## alpha-TeO2 in P41212, tetragonal, (100) face, 9.7 Å film
DFT-HSE06 results
E_vac − E_VBM: 6.42 eV

## VCsCl6 in C2/m, monoclinic
HSE03 results
remark: doubtful
hole effective mass m_h* harmonically averaged over directions: 3.180 m0

## InPdCa2 in P4/mmm, tetragonal, (110) face, 9.9 Å film
DFT (LDA) results
remark: doubtful: it includes the strain energy of another functional's geometry
surface energy per unit area: 0.83 J/m^2

## CoRaN3 in C2/m, monoclinic, (010) face, 8.9 Å film
DFT-r2SCAN results
average distance from each atom to its closest neighbor: 1.708 Å
film thickness measured between the outermost atomic centers: 6.789 Å
minimum interatomic distance: 1.167 Å

## Ag12Au4FeMn in P-1, triclinic
DFT-PBEsol results
magnetic moment: 0.40 Bohr magnetons per atom

## L12 Pt3Zr
DFT-r2SCAN results
volume per atom: 16.3 Å³ per atom
measured: volume 15.88 Å³/atom (diffraction)

## CaNaP in F-43m, cubic
DFT-r2SCAN results
calculated lowest direct bandgap: 2.340 eV

## SnO2 in Fd-3m, cubic
DFT (LDA) results
longitudinal wave velocity of the polycrystalline aggregate: 5.403 km/s
transverse acoustic velocity v_T in polycrystalline form: 3.143 km/s
Debye temperature derived from elastic moduli: 422.8 K
measured: SnO2 (P42/mnm): longitudinal speed of sound 6.91 km/s (polycrystal, ultrasonic), Debye temperature 570 K; SnO2 (cassiterite, P42/mnm): transverse speed of sound 3.4 km/s (mean value for mineral)

## ordered Cd0.5Hg0.5S in P-4m2, tetragonal, (100) face, 14.5 Å film
DFT-PBEsol results
conduction band minimum below the vacuum level: 4.94 eV

## InAg2 in Pnma, orthorhombic, (010) face, 8.4 Å film
MS1 results
work function Φ: 4.16 eV

## ZnCu2Sc2 in P4/mbm, tetragonal, (100) face, 7.0 Å film
mBEEF results
remark: doubtful: it includes the strain energy of another functional's geometry
surface energy per unit area: 1.44 J/m^2

## ReOCl4 in I4, tetragonal, N-on-O substitution (NO), 1 in 5
optB88-vdW results
remark: doubtful: the moment doesn't fit the electron count, so bands are partly filled on this k-mesh
M_tot per cell: 3.795 μ_B
largest local spin magnetic moment μ_spin: 0.652 μ_B

## Zn3Be2Se5 in R3m, rhombohedral, (11-20) face, 3.8 Å film
MACE-MPA-0 (machine-learned potential) results
surface energy per unit area: 0.23 J/m^2

## Sr10Si10O in C2/m, Ca substituting for Sr (14-fold site), 1 in 20
rev-vdW-DF2 results
density of states N(E) averaged over approximately E_F ± 0.4 eV: 0.319 states/eV per atom

## SrIn2P2 in R-3m, As substituting for P, 1 in 14
MACE-MPA-0 (machine-learned potential) results
energy of substitution: 0.03 eV

## Zn2Ni5As in I4/mmm, tetragonal, (100) face, 9.0 Å film
rMS-RPBEl results
work function Φ: 4.50 eV

## Heusler SnCuRh2 in Fm-3m, cubic, (110) face, 4.3 Å film
DFT-r2SCAN results
surface energy per unit area: 1.72 J/m^2

## KCrSeTe in R3m
PBEsol+DMFT results
largest local d moment surviving at long times in the paramagnet: 3.382 μ_B
instantaneous d-shell moment (maximum over sites): 3.572 μ_B

## AgY4SeS2 in P2/m, monoclinic, neutral Se-on-S antisite (SeS) (site 1 of 2), 32-atom cell, from the pure elements
DFT-HSE06 results
remark: doubtful: it includes the strain energy of another functional's geometry
formation energy: 0.41 eV

## Pt2Ni3Al5 in P4/mmm, (110) surface, 8.3 Å film
BLYP results
remark: doubtful: it includes the strain energy of another functional's geometry
surface energy per unit area: 0.61 J/m^2

## Cd2GeAs4 in Pnma, orthorhombic, Mn-on-Ge substitution (MnGe), 1 in 4
AM05 results
remark: doubtful: it includes the strain energy of another functional's geometry
energy of substitution: 1.37 eV

## NbTiSi2As2 in P4mm, tetragonal, neutral Nb-on-Ti antisite (NbTi), 24-atom cell
DFT-PBEsol results
density of states N(E) averaged over approximately E_F ± 0.4 eV: 0.280 states/eV per atom

## Al2Ta5TiC4 in P-3m1, trigonal, neutral missing C atom (VC) (next to 3 Ta and 3 Ti), 48-atom cell, from the pure elements
DFT-HSE06 results
remark: doubtful: it includes the strain energy of another functional's geometry
formation energy: 1.95 eV

## AlZn2Cu5, (100) thin film, about 7 Å thick ({110} on the underlying tetragonal axes), with Sn for the outermost Al
HISS results
remark: doubtful
density of states N(E) averaged over approximately E_F ± 0.2 eV: 0.261 states/eV per atom

## NiNbBaAs2 in I-4m2, tetragonal, neutral native Ni interstitial (Ni(i)), 25-atom cell, from the pure elements
DFT-PBEsol results
formation energy: -0.26 eV

## NbZrHf2N4 in P4/mmm, tetragonal, neutral missing N atom (VN) (next to 4 Hf and 2 Zr), 32-atom cell
DFT-PBEsol results
density of states N(E) averaged over approximately E_F ± 0.4 eV: 0.377 states/eV per atom

## Ba2CN2Br2 in C2/m, monoclinic, neutral missing Ba atom (VBa), 28-atom cell
DFT-HSE06 results
calculated maximum gap around the Fermi energy: 3.984 eV
calculated energy gap between occupied and unoccupied states: 0.581 eV
M_tot per cell: 2 μ_B
largest local spin magnetic moment μ_spin: 0.411 μ_B

## Ni5Ir3 in Cmmm, orthorhombic, neutral missing Ir atom (VIr) (next to 2 Ir and 10 Ni), 32-atom cell
MS0 results
density of states N(E) averaged over approximately E_F ± 0.4 eV: 1.315 states/eV per atom

## Co2CaB2N in I4/mmm, tetragonal, (100) face, 6.9 Å film
DFT-HSE06 results
density of states N(E) averaged over approximately E_F ± 0.2 eV: 0.221 states/eV per atom
largest local spin magnetic moment μ_spin: 1.734 μ_B

## Zn2Ir2B in P4/mbm, tetragonal, neutral missing Zn atom (VZn), 40-atom cell, from the pure elements
DFT-r2SCAN results
formation energy: 1.22 eV

## GeCr2VS6 in R3
DFT-r2SCAN results
magnetic moment: 0.75 Bohr magnetons per atom

## Rh7ScCa2P3 in I-4m2, tetragonal, neutral missing Rh atom (VRh) (site 2 of 4), 26-atom cell
DFT-HSE06 results
density of states N(E) averaged over approximately E_F ± 0.4 eV: 0.449 states/eV per atom